Simulation summary

[HSE] VTi2O6(010) surface (Pnnm), 9.9 Å film: computed band gap = 2.76 eV
[TASK] BiAlS2(010) surface (P2/c), 10.5 Å film: computed band gap = 0.00 eV
[HSE] Mn2LaSiN (Cmcm) (remark: not the ground state): computed band gap = 0.00 eV
[GGA-PBEsol] Cu6PdPt5(001) surface (P2/m), 19.5 Å film: computed band gap = 0.00 eV
[GGA-PBEsol] BaMnRuP2 (I-4m2), (100) surface, 3.9 Å film: computed band gap = 0.00 eV
[GGA-PBEsol] Ca6SbP5 (P31m) (remark: doubtful: the gap is so narrow that the bands may be crossed or inverted): computed band gap = 0.10 eV
[HSE] NiRu3 (P-6m2): computed band gap = 0.00 eV
[HSE] Au4HfSc, (010) film, about 9 Å thick ({100} on the underlying tetragonal axes), with Ag for the outermost Au: computed band gap = 0.00 eV
[r²SCAN] AlPdMg4(100) surface (I422), 13.4 Å film: computed band gap = 0.00 eV
[GFN1-xTB (tight binding)] tungsten triselenide (Cmcm): computed band gap = 0.00 eV
[HSE] Cd2ZnBeSeTe3 (Cm): computed band gap = 1.71 eV
[HSE] Pd2CaPAs(100) surface (I4mm), 8.4 Å film: computed band gap = 0.00 eV
[HISS] Be2Zn3SSe4 (I-4m2), (100) surface, 5.7 Å film: computed band gap = 2.87 eV
[HSE] SnZn5Li6 (Immm): computed band gap = 0.00 eV
[HSE] In2AgAu6(100) surface (P4_2/mnm), 8.9 Å film: computed band gap = 0.00 eV
[HSE] Ni5Mn(100) surface (Cmmm), 5.2 Å film: computed band gap = 0.00 eV
[HISS+SOC] Cd2STe (Pmc21), (010) surface, 7.5 Å film: computed band gap = 1.95 eV
[PBEsol+DMFT] ordered NiSi0.875Ge0.125 (R3): computed band gap = 0.00 eV
[BEEF-vdW] Sc4CSe2S (I-4m2): computed band gap = 0.00 eV
[HSE] Ga2PdPtZr2 (Amm2): computed band gap = 0.00 eV
[HSE] Al3Cu4W, (110) film, about 8 Å thick, with Ta for the outermost Al: computed band gap = 0.00 eV
[HSE] Y3CuZn2 (P4/mmm), (110) surface, 9.8 Å film: computed band gap = 0.00 eV
[HSE] Ga3VHf4(100) surface (I4/mcm), 10.4 Å film: computed band gap = 0.00 eV
[r²SCAN] Cs3Te2Se2 (P-1): computed band gap = 0.00 eV
[HISS] half-Heusler RuHfSb(110) surface, 4.4 Å film: computed band gap = 0.00 eV
[HSE] α-cristobalite germanium dioxide (P4_12_12): computed band gap = 5.55 eV [experiment: GeO2 (rutile, P42/mnm): band gap = 4.6 eV (single crystal, spectroscopic ellipsometry)]
[OFR2] CuCo3 (P4/mmm): computed band gap = 0.00 eV
[r2SCAN+SOC] HgAg2SiSe3Te (Cm): computed band gap = 0.25 eV
[r²SCAN] Tl2MgCl4 (C2/m): computed band gap = 3.65 eV
[HSE] cadmium diarsenide(001) surface (P4_12_12), 20.6 Å film: computed band gap = 1.65 eV [experiment: bulk CdAs2 (tetragonal, I4122): band gap = 1.0 eV]
[GGA-PBEsol] Fe4Co5 (I4/mmm): computed band gap = 0.00 eV
[r²SCAN] IrB (Pnma): computed band gap = 0.00 eV